With isotropic Eliashberg theory in r²SCAN, we obtain for rhombohedral TiScN2 in R-3m a superconducting critical temperature Tc (isotropic Migdal–Eliashberg, r2SCAN, with any spin–orbit coupling correction) of 1.8 K. Calculations on orthorhombic SnPd5Te2 in Pbam with r²SCAN, from the optical spectrum yield an intraband plasma energy ħω_p of 4.27 eV. Calculations on SrSiTeO6 in P312 with r²SCAN yield a largest eigenvalue of κ_lat (r2SCAN, phonon BTE, T = 300 K) of 12.84 W m⁻¹ K⁻¹ and an increase in κL from natural abundance to isotopically pure at 300 K in r2SCAN of 1.29 %. With derived from AMSET without the carriers' screening of phonons (r²SCAN's bands fitted to HSE06's, with spin-orbit coupling), and from the phonons' Boltzmann equation (r²SCAN), we obtain for monoclinic Cd2Si2SbAs3 in C2 a ZT at optimal n-type doping (T = 300 K, calculated κL) of 0.0409. Calculations on rhombohedral MoY3O6 in R-3 with HSE yield a calculated lowest direct bandgap of 3.24 eV, a calculated Eg (with SOC) of 3.17 eV, a calculated density of 5.43 g/cm3 and a formation energy with respect to competing phases of 50 meV/atom. With r²SCAN, we obtain for the hexagonal NbYN2 (10-12) surface in P6_3/mmc a WF of 3.47 eV. With r²SCAN, averaged at 300 K, over all directions, we obtain for thortveitite-type scandium pyrogermanate a mean hole effective mass mh* of 6.55 mₑ. Calculations on ZrTiInN in P-3m1 with Boltzmann equation in r²SCAN (remark: without scattering by electrons; metallic, and in good metals electrons carry most of the heat; the lattice part leaves out scattering by electrons, so may be too high) yield a highest-to-lowest directional ratio of lattice thermal conductivity κl at 300 K obtained by solving the BTE with r2SCAN force constants of 2.76, a lattice thermal conductivity along the least conductive direction at 300 K (BTE, r2SCAN) of 6.40 W m⁻¹ K⁻¹ and an avg. lattice thermal conductivity (LTC) at 300 K with the r2SCAN meta-GGA of 13.94 W m⁻¹ K⁻¹. Measurements on V (Im-3m) find a volume of 13.86 Å³/atom (diffraction). With r²SCAN, we obtain for V in Im-3m a volume of 13.3 Å^3/atom. With r²SCAN, we obtain for the triclinic Al11Mn4 (10-2) surface in P-1 a specific surface energy of 1.54 J/m². Calculations on the cubic TlHo3N (110) surface in Pm-3m with r²SCAN yield a specific surface energy of 1.45 J/m². With AMSET without the carriers' screening of phonons (r²SCAN's bands fitted to HSE06's, with spin-orbit coupling), we obtain for tetragonal CdMgTe2 in P-4m2 a ratio of POP to total scattering rate for holes in the pristine crystal at T = 600 K of 94 %, an AMSET peak σS² along the most favorable axis divided by σS² along the least favorable axis at equal p-type doping and 600 K of 1.1, a maximum p-type power factor along the best axis at 600 K from AMSET of 10.0 μW/(cm K²), an AMSET-predicted p-type electrical conductivity at a carrier density of 10¹⁹ cm⁻³ and T = 600 K of 18 S/cm and a hole mobility at p = 10¹⁹ cm⁻³ and 600 K (AMSET) of 11 cm²/Vs. When Mg3P2 (Ia-3) is measured, the band gap is 1.6 eV (approximate value). With HSE, we obtain for tetragonal magnesium phosphide in P4_2/nmc a calculated lowest direct bandgap of 2.10 eV. Calculations on the (0001) surface of GdCo3B2 in P6/mmm with r²SCAN yield a specific surface energy of 2.29 J/m². Calculations on tetragonal SnAg6Mg in P4/mmm with r²SCAN, for the best-conducting or the mean polarisation yield a ħω_p of the lowest plasmon (most conductive polarisation or polarisation average) of 8.53 eV. With strained cells' levels (r²SCAN, without spin-orbit coupling), we obtain for Cu2Ga2TeSe3 in C2 a deformation potential E_def of the valence band of 2.0 eV.